First-principles data

| crystal | space group | case | measured | functional | remark | result |
|---|---|---|---|---|---|---|
| KCdBiCl6 | P312, no. 149 | neutral interstitial fluorine atom (F_i), periodic cell with 27 atoms | - | DD-r2SCANH | doubtful | computed widest gap near the Fermi level 4.152 eV |
| Cs3Li3Fe3AsS5 | P1, no. 1 | well-separated dopants | - | DFT-HSE06 | doubtful | computed widest gap near the Fermi level 1.070 eV |
| Cs2Sr2AsBi | P4mm, no. 99 | - | - | GW (G0W0 from r2SCAN) | - | computed widest gap near the Fermi level 1.663 eV; computed gap between filled and empty levels 1.663 eV |
| Ba5Nb4O15 | P-3m1, no. 164 | nickel replacing niobium (Ni_Nb) (3-fold site), 1 of 4 replaced | undoped Ba5Nb4O15 (P-3m1): band gap 3.78 eV (powder, diffuse reflectance) | DFT-HSE06 | - | computed widest gap near the Fermi level 1.089 eV; computed gap between filled and empty levels 1.089 eV; net spin moment of the cell 1 μB; largest spin moment on one atom 0.442 μB |
| stannite Cu2ZnSiTe4 | I-42m, no. 121 | silver replacing copper (Ag_Cu), 1 of 8 replaced | undoped Cu2ZnSiTe4 (tetragonal, I-42m): band gap 1.47 eV | DFT-HSE06 | - | computed widest gap near the Fermi level 1.113 eV; computed gap between filled and empty levels 1.113 eV |
| wolframite-type NiWO4 | - | palladium replacing nickel (Pd_Ni), with 25% palladium | undoped NiWO4 (monoclinic wolframite, P2/c): band gap 3.0 eV (powder, 300 K, optical absorption) | DFT-HSE06 | not the ground state | computed widest gap near the Fermi level 2.387 eV; computed gap between filled and empty levels 2.387 eV; net spin moment of the cell 4 μB; largest spin moment on one atom 1.763 μB |
| SrH4O2I2 | C2/m, no. 12 | neutral native oxygen interstitial (O_i), periodic cell with 27 atoms | - | DFT-HSE06 | - | computed widest gap near the Fermi level 4.183 eV; computed gap between filled and empty levels 4.183 eV |
| kesterite Cu2ZnGeS4 | - | - | band gap 2.11 eV (10 K, optical transmission) | LC-ωPBE | - | computed widest gap near the Fermi level 7.209 eV; computed gap between filled and empty levels 7.209 eV |